| formula | symmetry | functional | energy of formation [eV/atom] | expt. |
|---|---|---|---|---|
| Na₂CuFeO₄ | P2/m | HSE06 | -1.27 | - |
| Ge₂TeSe | R3m | r²SCAN+rVV10 | -0.10 | - |
| SrTa₂Sb₂O₉ | I4/mmm | HSE06 | -2.32 | - |
| Rb(O2)3 | C2/c | r²SCAN | -0.43 | - |
| SrSi4O9 | P321 | HSE06 | -2.93 | - |
| YAu₂ | I4/mmm | r²SCAN | -0.92 | formation enthalpy -253.8 kJ/mol (high-temperature direct synthesis calorimetry) |
| Hf3TiIn2C2 | P3m1 | r²SCAN | -0.80 | - |
| La₄Ge₂Bi | I-42d | r²SCAN | -1.01 | - |
| Y₄GeTe₃ | R-3m | r²SCAN | -1.48 | - |
| Ca2YRuO6 | Pc | r²SCAN | -2.73 | - |
| Sn₃WO₆ | P1 | r²SCAN | -1.68 | - |
| Mg2Rh3Al | Cmmm | r²SCAN | -0.76 | - |
| D019 Ti₃Ga | - | r²SCAN | -0.35 | - |
| KTbGeS₄ | P2₁ | r²SCAN | -1.47 | - |
| Sr₆Y₂Al₄O₁₅ | C2 | HSE06 | -3.17 | - |
| Sr₂Hf₃O₈ | P-1 | HSE06 | -3.44 | - |
| Ti₂GaSi₃ | C2 | r²SCAN | -0.44 | - |
| CdInPSe | R3m | r²SCAN | -0.55 | - |
| Ni₃Cu | I4/mmm | r²SCAN | 0.04 | - |
| Dy₃Al₄ | Immm | r²SCAN | -0.50 | - |
| ScGa | Pm-3m | r²SCAN | -0.63 | - |
| SrO2 | Immm | r²SCAN | -2.08 | SrO2 (I4/mmm): formation enthalpy -154 kcal/mol (298 K) |
| Th₂AsTe | R-3m | r²SCAN+rVV10 | -1.44 | - |
| ThP2S6 | P42/m | r²SCAN+rVV10 | -0.99 | - |